{"formula": "SnGeSe4", "case": "2D sheet", "xc": "DFT-PBE", "electron affinity (EA) [eV]": 5.57}
{"formula": "Ru-Al compound RuAl2", "sg": "I4/mmm", "xc": "DFT-PBEsol", "calculated electronic band gap [eV]": 0.00, "experiment": "RuAl2 (Fddd): band gap 0.3 eV (polycrystal, 95% dense, Arrhenius fit of resistivity above 500 K)"}
{"formula": "hcp Zn", "sg": "P63/mmc", "case": "(0001) surface, 4.9 Å film", "xc": "DFT-PBEsol", "workfunction [eV]": 4.53, "experiment": "work function 4.4 eV (single crystal, (0001) face, photoemission)"}
{"formula": "LaZnPO", "sg": "P4/nmm", "case": "neutral P vacancy, under -2.4% of biaxial strain in the (001) plane (on the ordered crystal's own axes), 32-atom cell", "xc": "DFT-PBE", "remark": "doubtful: the moment doesn't fit the electron count, so bands are partly filled on this k-mesh", "cell spin magnetic moment [μB]": 0.784, "largest atomic spin magnetic moment [μB]": 0.042}
{"formula": "WRe3B8", "sg": "Cm", "case": "neutral Re vacancy (site 1 of 2), 24-atom cell", "xc": "DFT-PBEsol", "average outward displacement of the defect's nearest neighbors [Å]": -0.014, "largest displacement of a host atom [Å]": 0.049}
{"formula": "Cd3HgS3Se", "sg": "P3m1", "xc": "PET-OMat-S+D3(BJ) (machine-learned potential)", "single-crystal elastic constant C44 [GPa]": 12.77, "νH": 0.377}
{"formula": "Ge3Si3C2", "sg": "P3m1", "case": "Sb substituting for Ge (next to 1 Ge and 3 Si), 1 in 12", "xc": "PBE+D3", "density of electronic states g(E) within roughly 0.4 eV on either side of the Fermi level [states/eV per atom]": 0.172}
{"formula": "Sc4InN5 (scandium indium nitride)", "sg": "C2/m", "case": "(100) facet, slab thickness = 9.2 Å", "xc": "DFT-PBE", "remark": "doubtful: it includes the strain energy of another functional's geometry", "surface formation energy [J m⁻²]": 3.27}
{"formula": "Ni2SiGe", "sg": "Pmc21", "case": "(010) facet, slab thickness = 5.6 Å", "xc": "DFT-PBEsol", "workfunction [eV]": 4.49}
{"formula": "CeCu2SiGe", "sg": "I4mm", "xc": "DFT-PBEsol", "largest atomic spin magnetic moment [μB]": 0.419}
{"formula": "HfTaC2", "sg": "R-3m", "case": "(11-20) surface, 8.0 Å film", "xc": "DFT-PBE", "workfunction [eV]": 3.41}
{"formula": "Sr-Pt-Cd compound Sr2Pt2Cd", "sg": "Immm", "case": "(100) facet, slab thickness = 4.5 Å", "xc": "DFT-PBEsol", "⟨dNN⟩ [Å]": 2.793, "slab thickness between the outermost nuclei [Å]": 3.516, "shortest interatomic distance d_min [Å]": 2.628}
{"formula": "VIr3", "sg": "I4/mmm", "case": "Ag substituting for Ir (site 2 of 2), 1 in 24", "xc": "AM05", "density of electronic states g(E) within roughly 0.4 eV on either side of the Fermi level [states/eV per atom]": 0.789}
{"formula": "YSc2InN4", "sg": "I-4m2", "case": "(100) surface, 11.6 Å film", "xc": "PW91", "VBM depth below vacuum [eV]": 3.50}
{"formula": "TaS2", "case": "sheet", "xc": "DFT (LDA)", "workfunction [eV]": 5.36}
{"formula": "fluorite cadmium difluoride", "sg": "Fm-3m", "case": "(111) facet, slab thickness = 9.5 Å", "xc": "PBE0@PBE", "VBM depth below vacuum [eV]": 10.39, "experiment": "CdF2 (Fm-3m): ionisation energy 11.7 eV (photoemission threshold, UPS)"}